First-principles data

LaTaN₂O (#69) (+0.5% biaxial strain parallel to (100)) was studied in r²SCAN, where its average volume per atom equals 13.2 Å3/atom.
In the lab, unstrained UPd2Si2 (I4/mmm) shows a volume of 17.67 Å³/atom (diffraction). UPd2Si2 (I4/mmm) (+2.4% biaxial strain in the (001) plane) was studied in GGA-PBEsol, where its average volume per atom equals 16.8 Å3/atom.